Computed values

Q: What does MACE-MPA-0 (machine-learned potential) give for TaAs [#109] (-0.5% biaxial strain parallel to (001)) (remark: without LO-TO splitting)?
A: The ω<sub>max</sub>(Γ) is 261 1/cm.
In experiments on TaAs (I41md), the highest zone-centre phonon is 261 cm⁻¹ (at room temperature, by polarised Raman scattering, on a single crystal).

Task: estimate the PET-OMAD-S (machine-learned potential) result for B<sub>5</sub>N<sub>2</sub>P<sub>3</sub> [#44] (remark: without LO-TO splitting).
Answer: ω<sub>max</sub>(Γ) 963 1/cm